Simulation summary

Within r²SCAN, Cr3Fe3Ge2 (space group P-6m2) is found to have a DOS near E_F (about ±0.2 eV) of 0.638 states/eV per atom, a spin polarisation near the Fermi level of 14.23 % and a maximum site-projected spin moment of 2.501 μB.

Within GLLB-SC, AlB3N4 (space group Pm) (+2% uniaxial strain along [100]) (remark: doubtful) is found to have an average electron effective mass of 0.60 m0.

BCMo2 (space group I-4m2, tetragonal) (+2% equibiaxial strain in (001)) was studied in PBE, where its DOS near E_F (about ±0.2 eV) equals 0.476 states/eV per atom.

An ultrathin sheet of HfPtS2Te2 was studied in r²SCAN, where its DOS near E_F (about ±0.2 eV) equals 0.218 states/eV per atom.

Ge5Pb3 (space group P3m1, trigonal) was studied in PBEsol, where its mass density equals 7.324 g cm⁻³, its average nearest-neighbor distance ⟨d_NN⟩ equals 2.602 angstrom, its lattice parameter a equals 3.883 angstrom, its length of lattice vector c equals 17.10 angstrom and its mean Pb-site bond distance (CN = 4) equals 3.186 angstrom.

Within PBE, CSnVZr (space group Pmm2, orthorhombic) (remark: without LO-TO splitting) is found to have a highest Γ-point phonon frequency of 644 cm⁻¹.

natrite (CNa2O3) (+2% equibiaxial strain in (010)) was studied in PBE, where its longest C–neighbour distance in the first coordination sphere equals 1.305 angstrom and its out-of-plane strain ε_⊥ for the (010) orientation equals -1.034 %.

Pt2Mo-type MoNi2 (ε_biax = +2% in the (001) plane, all other strains zero) was studied in PBEsol, where its average nearest-neighbor distance ⟨d_NN⟩ equals 2.524 angstrom, its shortest Ni–neighbor distance in the first coordination shell equals 2.524 angstrom and its longest Ni–neighbour distance in the first coordination sphere equals 2.642 angstrom.

alpha-Bi2Pd (space group C2/m, monoclinic) (initial symmetry C2/m) was studied in r2SCAN+D3(BJ), where its volume equals 25.1 A^3/atom. When it is measured, the volume is 24.95 Å³/atom (diffraction).

As6Ca5Ga2 (space group Pbam, orthorhombic) (at p = 2 GPa) was studied in r²SCAN, where its longest Ga–neighbour distance in the first coordination sphere equals 2.660 angstrom and its (V − V_0)/V_0 equals -3.401 %.

MnFe2Ni9 (space group P-3m1) was studied in PBE, where its magnetization M equals 1.21 μB per atom.

LaCr2BO6 (space group R32) (+1.5% shear strain between [1-100] and [0001]) was studied in PBE, where its average nearest-neighbor distance ⟨d_NN⟩ equals 1.745 angstrom, its shortest B–neighbor distance in the first coordination shell equals 1.444 angstrom and its longest B–neighbour distance in the first coordination sphere equals 1.447 angstrom.

TaWMo2S8 (space group P3m1) was studied in rev-vdW-DF2, where its formation enthalpy equals -1.05 eV/atom.

CuO5Se2 (space group C2/c, monoclinic) was studied in PBE0 (remark: not the ground state), where its calculated energy band gap equals 3.78 eV.

CdPbSTe (space group R3m, rhombohedral) was studied in PBEsol, where its formation enthalpy equals -0.39 eV/atom.

Within PBEsol, GaN2Sc (space group P4/mmm, tetragonal) (with the lattice vectors of ScInN2) (remark: without LO-TO splitting) is found to have a highest Γ-point phonon frequency of 440 cm⁻¹.

GaP (space group P63mc, hexagonal) (with the lattice vectors of GaAs) was studied in LDA (remark: without LO-TO splitting), where its highest Γ-point phonon frequency equals 320 cm⁻¹. As measured, unstrained GaP (zinc blende, F-43m) has a highest zone-centre phonon of 367 cm⁻¹ (Raman spectroscopy).

Within LDA, SeTeZn2 (space group P3m1, trigonal) (-0.75% equibiaxial strain in (11-20)) is found to have a volume of 24.3 A^3/atom.

Within r²SCAN, Bi2FeO6Ru (space group R3, rhombohedral) (remark: doubtful: it includes the strain energy of another functional's geometry) is found to have a formation enthalpy of -1.27 eV/atom.

As4Fe9Pr (space group I4/mcm, tetragonal) was studied in PBE, where its lattice parameter a equals 8.090 angstrom and its length of lattice vector c equals 11.96 angstrom.

Rb2TaNbO6 (space group P4/mmm) was studied in r²SCAN, where its lowest Γ-point phonon frequency excluding acoustic modes (imaginary reported as negative) equals -256.6 cm⁻¹.

ZrPCl (space group P3m1) (+2.4% biaxial strain in the (0001) plane) was studied in LDA (remark: without LO-TO splitting), where its highest Γ-point phonon frequency equals 346 cm⁻¹.

Within LAK, Pb4SeSnTe4 (space group Imm2, orthorhombic) (remark: doubtful) is found to have an average electron effective mass of 0.24 m0.

CNNbTa (space group P4/mmm, tetragonal) (+1.2% equibiaxial strain in (100)) was studied in WC, where its DOS near E_F (about ±0.2 eV) equals 0.406 states/eV per atom and its average band velocity magnitude at E_F equals 8.276 10⁵ m/s.

As2In5P3 (space group R3m, rhombohedral) was studied in PBE, where its mass density equals 4.899 g cm⁻³, its average nearest-neighbor distance ⟨d_NN⟩ equals 2.600 angstrom, its lattice parameter a equals 4.278 angstrom, its length of lattice vector c equals 52.41 angstrom and its mean In-site bond distance (CN = 4) equals 2.620 angstrom.

Within PBE+D3, Ga2SeS (space group P63mc) (-1% uniaxial strain along [1-100]) is found to have a volume of 23.7 A^3/atom.

AgAuS (space group Cmcm, orthorhombic) (+0.75% equibiaxial strain in (001)) was studied in PBE0@PBE, where its calculated energy band gap equals 1.91 eV.

NaO6Te2 (space group Fd-3m, cubic) was studied in r²SCAN (remark: without LO-TO splitting), where its highest Γ-point phonon frequency equals 606 cm⁻¹.

Within LDA, MnTe (space group P63/mmc, hexagonal) (applied [0001]–[11-20] shear of +3.38%) is found to have a calculated energy band gap of 0.00 eV. Experiment gives unstrained MnTe (NiAs type, P63/mmc) a band gap of 1.27 eV.

An ultrathin sheet of O2Sn was studied in HSE06@PBE, where its EA equals 5.31 eV.

Within optB88-vdW, HfO8Ti3 (space group C2/m, monoclinic) (applied [100]–[010] shear of +0.75%) (remark: doubtful) is found to have an average electron effective mass of 0.94 m0.

MoNiTi2 (space group P4/mmm, tetragonal) was studied in PBEsol, where its volume equals 14.2 A^3/atom.